Computed values

Within GGA-PBEsol, ordered Cd0.5Zn0.5S0.5Se0.5 (Cm, No. 8) (+1.5% biaxial strain in the (11-20) plane, indexed on the ordered cell) is found to have a calculated widest gap near the Fermi level of 0.661 eV and a calculated gap between filled and empty levels of 0.661 eV. Measurements on Cd0.5Zn0.5S0.5Se0.5 (wurtzite, P63mc) find a band gap of 2.45 eV (film, 300 K, optical transmission).
A neutral Zn interstitial in ZnO (P42/mnm) (under +3% of biaxial strain in the (001) plane, 32-atom cell) was studied in HSE03, where its calculated widest gap near the Fermi level equals 1.478 eV and its calculated gap between filled and empty levels equals 0.242 eV. Experimentally, undoped ZnO (wurtzite, P63mc) has a band gap of 3.37 eV.